crystal	space group	system	expt.	theory	calculated smallest direct gap [eV]
Ga3AlN4	P-4m2	-	Ga3AlN4 (alloy, P63mc): band gap 3.95 eV (film, 106 nm, 300 K, spectroscopic ellipsometry)	r2SCAN+D3(BJ)	2.742
K5LiSe3	P-62m, No. 189	at 1 GPa	-	PBE+D3(BJ)	1.475